First-principles data

Compound & Space group & System & Theory & Remark & Result & observed \\
\hline
rhombohedral MoCoAl$_{10}$ & R-3 & -1.5% uniaxial deformation along [1-100], cell otherwise fixed & LDA & - & mean NN distance 2.631 Å; distance from molybdenum to the closest atom in its first coordination shell 2.688 Å; longest Mo–neighbour distance in the first coordination sphere 2.791 Å & - \\
hexagonal WPb$_{2}$ & P6$_{2}$22 & biaxially strained by -2% in the (0001) plane & EAM (force field) & - & total energy per atom referenced to zero strain 12.82 meV/atom; mean in-plane normal stress in the tension-positive convention -4.107 GPa & - \\
In4TeSeS2 & P3m1 & - & MACE-MPA-0+D3(BJ) (machine-learned potential) & - & bulk modulus B 25 GPa & - \\
rhombohedral GaBAsP & R3m & +1.5% uniaxial deformation along [1-100], cell otherwise fixed & rev-vdW-DF2 & - & minimum optical phonon frequency ω$_{min}$ at the Γ point (imaginary modes negative) 96.85 cm-1 & - \\
GaTe & - & sheet, +1% uniaxial strain in its plane, at right angles to a shortest lattice vector & PET-MAD-S 1.6+D3(BJ) (machine-learned potential) & - & minimum optical phonon frequency ω$_{min}$ at the Γ point (imaginary modes negative) 44.55 cm-1 & - \\
orthorhombic Mg$_{5}$SSe$_{2}$Te$_{2}$ & Imm2 & - & LDA & doubtful & hole effective mass (harmonic mean over directions) 0.714 m_e & - \\
WCrP4 & Cm & - & PBE & - & ΔH$_{f}$ -0.39 eV atom⁻¹ & - \\
zinc-blende BP & F-43m & -3% biaxial strain in the (001) plane & MACE-MPA-0 (machine-learned potential) & - & cell volume per atom 11.3 Å^3/atom & unstrained BP (F-43m): volume 11.68 Å³/atom (diffraction) \\
hexagonal Al$_{3}$V$_{3}$As$_{8}$ & P-6 & - & PBEsol & - & lattice constant a 9.866 Å; c 3.742 Å; crystal density 4.385 g/cc; mean NN distance 2.398 Å & - \\
Fe3Co3PtNi5 & Pm & -2.4% uniaxial strain along [001] & PBEsol & - & cell volume per atom 10.9 Å^3/atom & - \\
orthorhombic MgW & Cmmm & biaxially strained by -1.5% in the (001) plane & PBEsol & without LO-TO splitting & top zone-centre optical mode 295 cm-1 & - \\
tetragonal WRh & P4/mmm & - & RPBE & - & near-Fermi-level density of states (DOS, window half-width ≈ 0.2 eV) 0.497 states/eV per atom; average Fermi velocity 7.197 10⁵ m/s; Hill-averaged shear modulus G$_{H}$ 149.7 GPa; Young's modulus (Voigt–Reuss–Hill average) 382.6 GPa; elastic constant C$_{11}$ 578.3 GPa; elastic constant C$_{12}$ 94.66 GPa & - \\
cubic MgIn$_{3}$ & Pm-3m & - & PBEsol & - & cell volume per atom 23.8 Å^3/atom & - \\
monoclinic ordered Ta$_{0.75}$Nb$_{0.25}$N & C2 & +2.25% shear, axes [010] and [100] & r2SCAN & - & calculated bandgap energy 0.65 eV & - \\
trigonal CrMoN$_{2}$ & P-3m1 & using the NbMoN$_{2}$ cell parameters & PW91 & - & near-Fermi-level density of states (DOS, window half-width ≈ 0.2 eV) 0.731 states/eV per atom; spin polarization around the Fermi energy 35.17 %; highest spin moment of any atom 1.263 μ_B & - \\
orthorhombic FePtNi$_{6}$ & Pmm2 & (001) plane strained biaxially by +1.5%, remaining dimensions unchanged & PET-OMat-S (machine-learned potential) & - & total energy per atom referenced to zero strain 6.882 meV/atom; mean in-plane normal stress in the tension-positive convention 6.155 GPa & - \\